Simulation summary

Crystal  Symmetry  Case  Theory  Remark  Result  lab value
LuO7ScSi2  C2, No. 5  neutral O vacancy defect (site 1 of 4), 33-atom cell  DFT (PBE)  -  computed widest gap near the Fermi level 2.980 eV; computed gap between filled and empty levels 2.980 eV  -
Te2MoO9  P-3m1  -  DFT (r2SCAN)  -  computed band gap 0.79 eV  -
rhombohedral Sb  R-3m  (10-11) surface, 10.8 Å film  DFT (PBE)  -  mean distance to the nearest neighbour 2.968 Å; distance between the film's outermost nuclei 8.964 Å; shortest distance between two atoms 2.962 Å  -
ordered Ge1.5Si1.5N4  P-6, No. 174  neutral N vacancy defect (next to 2 Ge and 1 Si), 28-atom cell, from the pure elements  PET-MAD-S 1.6+D3(BJ) (machine-learned potential)  -  formation energy 3.50 eV  -
Hf2Pt2Se3S5  -  sheet  hybrid DFT (HSE06)  -  ionization energy 6.18 eV  -
La3O6Y  Pm, No. 6  -  DFT (PBEsol)  -  computed widest gap near the Fermi level 3.752 eV; computed gap between filled and empty levels 3.752 eV  -
β-Ga2O3  C2/m  (100) surface, 18.2 Å film  DFT (PBE)  -  ionization energy 7.03 eV  -
CdI2-type HfSe2  -  two-dimensional crystal, 1 layer  r2SCAN+rVV10  -  formation energy -1.47 eV per atom  -
HfSSe  P3m1, No. 156  neutral S vacancy defect, 27-atom cell, from the pure elements  PET-OMat-S+D3(BJ) (machine-learned potential)  -  formation energy 3.81 eV  -
NiSi  -  slab cut parallel to the (001) plane, about 8 Å thick, with Ge for the outermost Si  DFT (PBE)  -  work function 4.49 eV  -
Sb2Se3  Pnma, No. 62  two-dimensional crystal, 1 layer  PBE0@PBE  -  computed smallest direct gap 1.988 eV  bulk Sb2Se3 (orthorhombic, Pnma): smallest direct gap 1.17 eV (298 K)
15R-SZn  -  -  r2SCAN+D3(BJ)-ATM  -  computed widest gap near the Fermi level 2.732 eV; computed gap between filled and empty levels 2.732 eV  SZn (phase not stated): band gap 3.54 eV (300 K, direct)
CoGe4Ni  R-3m, No. 166  -  DFT (PBEsol)  -  lattice constant a 3.975 Å; lattice constant c 19.50 Å  -
ordered Zn0.5Cd0.5Te  P-4m2, No. 115  -  DFT-LDA  -  density 5.993 g/cm³; mean distance to the nearest neighbour 2.656 Å; mean distance from Zn to its 4 nearest neighbours 2.620 Å; mean distance from Cd to its 4 nearest neighbours 2.766 Å  -
As2In6P3Sb  P31m, No. 157  -  r2SCAN+D3(BJ)  -  volume 27.7 Å³ per atom  -
BiSb3S3Te3  -  sheet  hybrid DFT (HSE06)  doubtful  ionization energy 5.71 eV  -
AlInO3  R3c, No. 161  -  DFT (PBE)  -  density 5.981 g/cm³; mean distance to the nearest neighbour 1.950 Å; lattice constant a 5.197 Å; lattice constant c 13.52 Å; mean distance from In to its 6 nearest neighbours 2.212 Å  -
9R Li  R-3m, No. 166  -  DFT (PBEsol)  -  lattice constant a 3.073 Å; lattice constant c 22.44 Å  a = 3.101, c = 22.765 Å (9-layer polytype, polycrystal, 20 K, neutron powder diffraction by Berliner et al.)
cubic BAs  F-43m  (110) surface, 10.2 Å film  DFT (PBE)  -  computed band gap 0.42 eV  BAs (cubic, F-43m): band gap 2.1 eV (single crystal, (110) face, approximate, interior of cleaved surface, p-type, possible tip-induced band bending, scanning tunnelling spectroscopy)
Cd3HgTe5Zn (010) surface  Cm, No. 8  6.8 Å film  DFT (PBEsol)  -  ionization energy 5.17 eV  -
AlIn2P3  P3m1, No. 156  S substituting for P (next to 1 Al and 3 In), 1 in 12  DFT (PBE)  -  lattice constant a 4.113 Å; lattice constant c 10.10 Å; mean distance from the doped site to its 4 nearest neighbours 2.586 Å; change in volume per atom 0.631 %  -
Co9NbTaW  R3m, No. 160  -  PET-OMat-S (machine-learned potential)  -  formation energy -0.17 eV per atom  -
CaO6V2 (010) surface  C2/m, No. 12  3.7 Å film  DFT (PBE)  -  mean distance to the nearest neighbour 1.762 Å; distance between the film's outermost nuclei 2.497 Å; shortest distance between two atoms 1.668 Å  -
Ba2CoH6O6  P2_1/c, No. 14  -  hybrid DFT (HSE06)  doubtful  computed widest gap near the Fermi level 4.635 eV  -